DFT results

We ran PET-OMAD-S (machine-learned potential) on the copper aluminum indium selenide Cu2AlInSe4 (I-4) and found that its average volume per atom is 22.7 Å^3/atom.

We ran PET-MAD-S 1.6 (machine-learned potential) on the beryllium zinc selenide BeZnSe2 (Pmc21) and found that its average volume per atom is 19.8 Å^3/atom.

When Ge3S6Se2Si (P1) is calculated with optB88-vdW (remark: doubtful: it relaxed to a cell whose proportions differ from the given one's by over 8%), the average volume per atom is 26.0 Å^3/atom.

When the cesium lithium iodide Cs2Li3I5 (C2/m) (at a pressure of 4 GPa) is calculated with GGA-PBEsol, the average volume per atom is 30.7 Å^3/atom.

We ran MACE-MPA-0 (machine-learned potential) on Pb2SSe2Sn (P-3m1) and found that its average volume per atom is 28.4 Å^3/atom.

We ran r²SCAN on In2Al3As3P2 (R3m) and found that its average volume per atom is 24.0 Å^3/atom.

When the gadolinium zirconium oxide Gd3ZrO (P-4m2) (uniaxial [001] strain of -1.5%) is calculated with r²SCAN (remark: doubtful: the cells may be in different spin or electronic states, so their differences needn't come from the stated change), the average volume per atom is 23.3 Å^3/atom.

We ran PET-MAD-S 1.6+D3(BJ) (machine-learned potential) on InAl4N5 (R-3m) and found that its average volume per atom is 9.0 Å^3/atom.

We ran r²SCAN on kesterite Cu2GeS4Zn (I-4) ((110) biaxial strain, ε = +1.5%) and found that its average volume per atom is 18.9 Å^3/atom.

We ran r2SCAN+D3(BJ)-ATM on Ti4Zn intermetallic (I4/mmm) ((100) biaxial strain, ε = -2.4%) and found that its average volume per atom is 15.9 Å^3/atom.

When the cesium lithium tin chloride CsLiSnCl6 (P312) is calculated with HSE, the average volume per atom is 32.9 Å^3/atom.

We ran PET-OMat-S (machine-learned potential) on Cd2Mg2SeTe3 (Amm2) and found that its average volume per atom is 33.6 Å^3/atom.

We ran HSE on Al3As3InSb (Pm) and found that its average volume per atom is 25.8 Å^3/atom.

We ran r2SCAN+D3(BJ)-ATM on PdMgSn intermetallic (F-43m) and found that its average volume per atom is 20.6 Å^3/atom.

We ran r2SCAN+rVV10 on KRbIn2As2O (Cm) and found that its average volume per atom is 26.2 Å^3/atom.

We ran r2SCAN+SOC on MgTiAuPt intermetallic (F-43m) and found that its average volume per atom is 16.3 Å^3/atom.

When Ba2MgIn3 intermetallic (Cm) ((001) biaxial strain, ε = -1.5%) is calculated with HISS, the average volume per atom is 32.2 Å^3/atom.

We ran GGA-PBEsol on the zinc tantalum nitride Zn2TaN3 (Cmc21) and found that its average volume per atom is 12.4 Å^3/atom.

We ran GGA-PBEsol on Co2NiAl3 intermetallic (C2/m) ((001) biaxial strain, ε = -1.5%) and found that its average volume per atom is 11.6 Å^3/atom.

When the manganese mercury sulfide MnHgS2 (Pmc21) is calculated with HSE03 (remark: not the ground state), the average volume per atom is 24.3 Å^3/atom.

We ran HSE on the cesium tin mercury bromide Cs2SnHgBr6 (R-3) ((0001) biaxial strain, ε = +2.4%) and found that its average volume per atom is 38.2 Å^3/atom.

When Y2PtAg intermetallic (Fm-3m) is calculated with GGA-PBEsol, the average volume per atom is 21.5 Å^3/atom.

When HfTi3 intermetallic (P4/mmm) is calculated with r²SCAN, the average volume per atom is 18.6 Å^3/atom.

When the indium telluride InTe (Fm-3m) ((111) biaxial strain, ε = -2.4%) is calculated with rSCAN, the average volume per atom is 29.6 Å^3/atom. Measurements on unstrained InTe (Fm-3m) find a volume of 29.22 Å³/atom (diffraction).